First-principles data

Experiment gives unstrained In6S7 (P21/m) a band gap of 0.64 eV (single crystal, electrical conductivity and Hall coefficient against temperature). In6S7 (P21/m) (keeping the In6Se7 lattice) was studied in PBEsol, where its calculated band gap equals 0.55 eV.
Within PBE, MoCoNiSi6 (I4mm) is found to have a formation energy of -0.29 eV atom⁻¹.